Simulation summary

| compound | space group | system | theory | remark | highest Γ-point phonon frequency [cm-1] | experiment |
|---|---|---|---|---|---|---|
| MgCdZn2O4 | Amm2 | +1.6% uniaxial strain along [010], other dimensions held | PET-OMat-S (machine-learned potential) | without LO-TO splitting | 549 | - |
| Mg6SeTe5 | No. 65 | +2.4% (001) biaxial strain | DFT-PBEsol | without LO-TO splitting | 218 | - |
| Ni2PAs | No. 187 | under biaxial strain of +3% in the (0001) plane, other dimensions fixed | DFT (LDA) | without LO-TO splitting | 313 | - |
| HfGeO4 | No. 115 | - | DFT-PBE | without LO-TO splitting | 708 | - |
| SnZr2WS8 | P3m1 | - | GFN1-xTB (tight binding) | doubtful: it relaxed to a cell whose proportions differ from the given one's by over 8%; without LO-TO splitting | 352 | - |
| SrHfC4 | No. 12 | - | DFT-PBEsol | without LO-TO splitting | 1596 | - |
| Sn2Pb3Ge5 | No. 119 | - | DFT-PBE | without LO-TO splitting | 205 | - |
| Cs2SnI6 | Fm-3m | +2% uniaxial strain along [111], other dimensions held | DFT-PBE | without LO-TO splitting | 150 | - |
| Hf3Sn3N8 | P-6 | - | DFT-r2SCAN | without LO-TO splitting | 805 | - |
| Pb2ZrTiO6 | No. 123 | - | SevenNet-0+D3(BJ) (machine-learned potential) | without LO-TO splitting | 736 | - |
| Pd2SeTe | No. 187 | +1% (0001) biaxial strain | PET-MAD-S 1.6 (machine-learned potential) | without LO-TO splitting | 173 | - |
| Ta5NbC6 | No. 164 | - | PET-MAD-S 1.6 (machine-learned potential) | without LO-TO splitting | 624 | - |
| Zr2N2S | P63/mmc | - | DFT-r2SCAN | without LO-TO splitting | 647 | - |
| hexagonal GaN | - | - | DFT (LDA) | without LO-TO splitting | 719 | highest zone-centre phonon 692 cm⁻¹ (300 K, inelastic x-ray scattering) |
| wurtzite GaP | - | - | DFT-PBE | without LO-TO splitting | 354 | GaP (F-43m): highest zone-centre phonon 366 cm⁻¹ (300 K, infrared reflectivity) |
| CdHgSe2 | No. 156 | -1.5% (11-20) biaxial strain | PBE+D3 | without LO-TO splitting | 186 | - |